First-principles data

In2GeBr2I2 (C2/m), on the lattice of In2SnBr2I2 by DFT-LDA → calculated minimum direct band gap 1.254 eV
Na1 Sb1 Te2 (R-3m) by M06-SX → calculated minimum direct band gap 1.709 eV; vs lab value: Na1 Sb1 Te2 (alloy, Fm-3m): band gap 0.47 eV
As1 Rh1 Se1 (P213), biaxial ε∥ = +1.5%, (111) plane by MN12-SX → calculated minimum direct band gap 2.216 eV
AuCu2SbS4 (I-42m), +1% uniaxial strain along [001] by HSEsol (remark: doubtful) → calculated minimum direct band gap 0.479 eV
ordered Sn0.5Ge0.5S0.5Se0.5 (R3m) by MS0 → calculated minimum direct band gap 0.373 eV
ordered Cs1.5Rb0.5AuSb (Pm) by PBEsol+D3(BJ) (remark: doubtful: it relaxed to a cell whose proportions differ from the given one's by over 8%) → calculated minimum direct band gap 1.020 eV
SiS2 (silicon disulfide) (Pna21) by HSE → calculated minimum direct band gap 4.339 eV
CaTa2O6 (calcium metatantalate) (P4/mmm), lattice parameters set to SrTa2O6 values by HSEsol → calculated minimum direct band gap 4.075 eV
HgSe (mercury selenide) (Pnma), biaxial ε∥ = -1.5%, (100) plane by HSE06+D3(BJ) → calculated minimum direct band gap 0.766 eV, E(ε) − E(0) 2.636 meV atom⁻¹, direction-averaged in-plane stress σip (positive for tension) -1.060 GPa; vs lab value: unstrained HgSe (F-43m): band gap 0.0 eV (zero-gap material)
Be1 Mg1 Se2 (I-42d) by r²SCAN → calculated minimum direct band gap 3.262 eV
As2 Cs1 Mg4 P1 (P4/mmm), biaxial ε∥ = -2%, (100) plane by GGA-PBEsol → calculated minimum direct band gap 1.042 eV
NaAgLiSb (P63mc) by PBEsol0 → calculated minimum direct band gap 1.027 eV
chalcopyrite copper gallium telluride, under uniaxial strain of -1.5% in the [110] direction by HSE → calculated minimum direct band gap 1.322 eV, E(ε) − E(0) 1.436 meV atom⁻¹, uniaxial stress (tension positive) -1.115 GPa; vs lab value: unstrained CuGaTe2 (chalcopyrite, I-42d): band gap 1.23 eV
Ruddlesden-Popper Ba2SnO4 (I4/mmm), +4.5% shear strain between [001] and [100] by optB88-vdW → calculated minimum direct band gap 2.917 eV
HfSnO4 (C2/c), +1.5% biaxial strain in the (100) plane by GGA-PBEsol → calculated minimum direct band gap 2.993 eV
Cu2HgSnSe2Te2 (Fmm2), +0.5% uniaxial strain along [010] by HSE (remark: doubtful) → calculated minimum direct band gap 0.245 eV
Br4 Hg1 Li2 (I-42m), P = 0.5 GPa by HSE → calculated minimum direct band gap 3.578 eV
ordered Sn0.2Ge0.4Si0.4 (R3m) by HSE → calculated minimum direct band gap 0.496 eV
C2 Ge1 N2 S2 (P-1), lattice parameters set to SnC2N2S2 values by HSE → calculated minimum direct band gap 2.981 eV
ordered In0.2Al0.8N (I-4) by TASK → calculated minimum direct band gap 4.019 eV; vs lab value: In0.2Al0.8N (alloy, P63mc): band gap 4.44 eV (film, in the basal plane, 300 K, spectroscopic ellipsometry)
As5 Ga4 In2 P1 (P3m1) by HISS → calculated minimum direct band gap 1.238 eV
AlB2N2P (I-4m2), -1.5% uniaxial strain along [110] by sX-LDA → calculated minimum direct band gap 1.873 eV
Hg1 Se3 Zn2 (Imm2) by MGGAC → calculated minimum direct band gap 1.578 eV
As2 B4 P1 Sb1 (Pmm2), biaxial ε∥ = -0.5%, (100) plane by HSE → calculated minimum direct band gap 1.270 eV
HgBeZn2S2Se2 (P2) by evGW@r²SCAN → calculated minimum direct band gap 2.430 eV
Ag1 Ga1 Mg1 Se3 (Cm) by HSE → calculated minimum direct band gap 1.341 eV
Ag2 Be1 Ge1 S4 (I-4), [110]–[001] shear strain: +2.25% by r²SCAN0+SOC → calculated minimum direct band gap 3.621 eV
β-beryllium oxide, P = 2.5 GPa by HSEsol → calculated minimum direct band gap 9.091 eV; vs lab value: BeO (bromellite, P63mc) at ambient pressure: band gap 10.2 eV
Al1 O6 Sc1 W1 (P-31c) by DD-RSH-CAM → calculated minimum direct band gap 5.447 eV
Bi1 Ca2 I1 O6 (R3) by GAM → calculated minimum direct band gap 2.265 eV
Fr1 H1 Pt1 (Cmcm) by B1WC → calculated minimum direct band gap 1.434 eV
A-lanthanum oxide, under uniaxial strain of -1% in the [1-100] direction by HSE → calculated minimum direct band gap 5.405 eV; vs lab value: La2O3 (C-form, Ia-3): optical gap 5.6 eV (film, onset of strong absorption, UV absorption edge)